formula & space group & system & method & remark & result & observed \\
\hline
K$_{4}$SeS$_{5}$ & #8 & - & r2SCAN+D4 & - & m$_{e}$* 0.58 m0 & - \\
Rb$_{2}$TiF$_{4}$Cl$_{2}$ & #12 & - & SevenNet-0 (machine-learned potential) & - & incompressibility 15 GPa & - \\
Cs2MgZnSTe2 & Cm & - & DSH+SOC & - & theoretical minimum direct energy gap 3.638 eV & - \\
SnPS3 & R-3 & - & optB88-vdW & - & theoretical electronic band gap 1.47 eV & - \\
GeO$_{2}$ & #87 & - & HSE & - & average volume per atom 11.3 Å³ per atom & GeO2 (P42/mnm): volume = 9.20 Å³/atom (diffraction) \\
CaAlYZn & #99 & - & SOGGA & - & average volume per atom 23.1 Å³ per atom & - \\
Sr$_{2}$OI$_{2}$ & #72 & - & GGA-PBEsol & - & static relative permittivity 10.4 & - \\
Pt$_{2}$Co$_{3}$ & #166 & - & EAM (force field) & - & isotropic shear modulus μ (Hill approximation) 62.00 GPa; E$_{Hill}$ 169.3 GPa; c$_{11}$ 318.2 GPa; c$_{12}$ 174.3 GPa; c$_{13}$ 147.8 GPa; c$_{33}$ 309.4 GPa & - \\
SrAl$_{2}$O$_{4}$ & #62 & - & HSE & - & theoretical electronic band gap 6.25 eV & SrAl2O4 (P21): optical gap = 6.5 eV (onset of fundamental absorption in VUV spectra) \\
Ba2MgH6 & Fm-3m & - & AFQMC & - & E$_{coh}$ 2.707 eV/atom & - \\
Pb$_{2}$HgZnTe$_{4}$ & #25 & - & LDA & doubtful: it relaxed to a cell whose proportions differ from the given one's by over 8% & average volume per atom 35.0 Å³ per atom & - \\
CdSn2I6 & C2/m & +1% uniaxial strain along [100], other dimensions held & HISS & - & theoretical minimum direct energy gap 2.800 eV & - \\